Calculated properties

We ran SevenNet-l3i5 (machine-learned potential) on Cs$_{3}$LuBr$_{6}$ [Fm$\bar{3}$m] and found that its atomic volume is 47 Å3/atom.
When Ga$_{2}$AlSb$_{3}$ [P3m1] is calculated with PBEsol, the calculated band gap E$_{g}$ is 0.3 eV.
When NbP [I4$_{1}$md] (-0.75% biaxial strain in the (100) plane) is calculated with PET-MAD-S 1.6 (machine-learned potential), the atomic volume is 16 Å3/atom.
When alpha-quartz GeO$_{2}$ [P3$_{2}$21] is calculated with GLLB-SC, the calculated band gap E$_{g}$ is 6.0 eV. When it is measured, the band gap is 6.6 eV (hexagonal, quartz type).
When BaSr$_{2}$Zr$_{3}$O$_{9}$ [P4/mmm] (on the lattice of BaSr2Ti3O9) is calculated with PBEsol, the average nearest-neighbour interatomic distance is 2.117 Å and the average Zr-site bond length (6 nearest neighbors) is 1.963 Å.
When Sc$_{4}$AlN$_{5}$ [Immm] (+3% biaxial strain in the (001) plane) is calculated with MACE-MPA-0 (machine-learned potential), the atomic volume is 11 Å3/atom.
When InAl$_{2}$P$_{2}$As [Imm2] is calculated with PBEsol, the v$_{t}$ (polycrystal) is 3.222 km/s and the Θ$_{D}$ (elastic) is 377.4 K.
We ran PBEsol on Cs3BrI2 [C2/m] (+3% biaxial strain in the (010) plane) and found that its strain-induced change in total energy is 5.217 meV/atom and its mean in-plane normal stress in the tension-positive convention is 0.598 GPa.
We ran PBEsol on a sheet of GaGe2SbS5 (remark: doubtful) and found that its electron affinity χ is 4.5 eV.
When BaMoP2O8 [C2/m] is calculated with PBE (remark: doubtful), the density of states N(E) averaged over approximately E$_{F}$ ± 0.4 eV is 0.233 states/eV per atom and the spin polarisation in the vicinity of the Fermi level is 99.73 %.
We ran r²SCAN on NiCuAl$_{2}$ [P4/mmm] (+3% uniaxial strain along [001]) and found that its softest optical mode frequency at q = 0 (negative if unstable) is 151.7 1/cm.
We ran PET-OMAD-S (machine-learned potential) on Zn2SSe [P3m1] (+2.4% biaxial strain in the (0001) plane, other dimensions held) and found that its strain-induced change in total energy is 11.55 meV/atom and its mean in-plane normal stress in the tension-positive convention is 3.530 GPa.
When MgPd$_{3}$ [Cmmm] (-3.6% uniaxial strain along [001]) is calculated with PBE, the stress along the uniaxial loading direction (positive for tension) is -3.642 GPa.
When HfC [P6$_{3}$mc] (-1.5% biaxial strain in the (0001) plane) is calculated with revPBE, the atomic volume is 16 Å3/atom.
When HfTiNb$_{2}$N$_{4}$ [P2/m] (-0.75% biaxial strain in the (001) plane) is calculated with LDA, the density of states N(E) averaged over approximately E$_{F}$ ± 0.2 eV is 0.398 states/eV per atom.
We ran PBEsol on NbVNi$_{6}$ [C2/m] and found that its shortest Nb–neighbor distance in the first coordination shell is 2.547 Å and its d$_{max}$ from Nb to its first coordination shell is 2.566 Å.
We ran HSE06@PBE on theta-Al$_{2}$O$_{3}$ [C2/m] (+4.5% shear strain between [010] and [100]) and found that its calculated E$_{g}$^dir is 6.931 eV. In the lab, unstrained Al2O3 (sapphire, R-3c) shows a band gap of 9.25 eV.
We ran GLLB-SC on Ga$_{5}$AlAs$_{6}$ [P3m1] (+1.6% uniaxial strain along [1-100]) and found that its calculated E$_{g}$^dir is 0.585 eV.
We ran r²SCAN on Hf3TaTi2N6 [C2/m] (-4.5% biaxial strain in the (001) plane) and found that its density of states N(E) averaged over approximately E$_{F}$ ± 0.4 eV is 0.356 states/eV per atom and its mean in-plane normal stress in the tension-positive convention is -31.02 GPa.
When La$_{2}$PbSnO$_{6}$ [P4/mmm] is calculated with PBE (remark: doubtful: it includes the strain energy of another functional's geometry), the heat of formation is -1.8 eV atom⁻¹.
When Mo4S3Se4Te [Pm] is calculated with LDA (remark: doubtful), the conduction-band effective mass is 0.77 mₑ.
When ScTaO$_{4}$ [P$\bar{4}$m2] (on the lattice of YTaO4) is calculated with RPBE, the calculated band gap E$_{g}$ is 2.6 eV.
When C5Si [P3m1] (+0.75% biaxial strain in the (0001) plane) is calculated with non-SCC DFTB+LJ (tight binding), the reciprocal of the direction-averaged inverse hole effective mass is 0.517 mₑ, the strain-induced change in total energy is 1.514 meV/atom and the mean in-plane normal stress in the tension-positive convention is 4.104 GPa.
We ran PBE on YSc$_{6}$InN$_{8}$ [Pm] (remark: doubtful: it includes the strain energy of another functional's geometry) and found that its heat of formation is -1.6 eV atom⁻¹.
We ran SCAN on Sn$_{9}$Ge$_{3}$O$_{16}$ [C222] (on the lattice of Sn9Pb3O16) (remark: doubtful) and found that its reciprocal of the direction-averaged inverse hole effective mass is 1.652 mₑ.
When W2Cu [Fm-3m] (on the lattice of W2Ni) is calculated with PBEsol, the density of states N(E) averaged over approximately E$_{F}$ ± 0.2 eV is 0.836 states/eV per atom and the mean carrier speed at the Fermi energy is 4.686 10⁵ m/s.
We ran LDA on Mn2CoPd [P4/mmm] (remark: doubtful: it includes the strain energy of another functional's geometry) and found that its heat of formation is 0.2 eV atom⁻¹.
When InBNP [P3m1] is calculated with PBE (remark: doubtful), the G$_{Hill}$ is 73.43 GPa, the Young's modulus (Voigt–Reuss–Hill average) is 183.9 GPa, the elastic modulus C$_{11}$ is 230.6 GPa, the elastic modulus C$_{12}$ is 62.98 GPa, the elastic modulus C$_{13}$ is 48.42 GPa and the elastic modulus C$_{33}$ is 346.5 GPa.
When SnPtS$_{4}$ [P2/m] is calculated with PBE+D3(BJ), the conduction-band effective mass is 0.48 mₑ.
When KLaSTe [R3m] is calculated with PBE, the atomic volume is 34 Å3/atom.
We ran PBEsol on ZrC [P6$_{3}$/mmc] (started as P63/mmc) and found that its atomic volume is 13 Å3/atom. As measured, ZrC (Fm-3m) has a volume of 12.98 Å³/atom (298 K, diffraction).
When Ga5PAs4 [I-4] (+1.5% biaxial strain in the (001) plane) is calculated with PBE0, the calculated E$_{g}$^dir is 1.675 eV. In the lab, GaP0.2As0.8 (alloy, F-43m) shows a band gap of 1.67 eV (polycrystal, 1e+17 carriers per cm³, 300 K, direct, electroreflectance).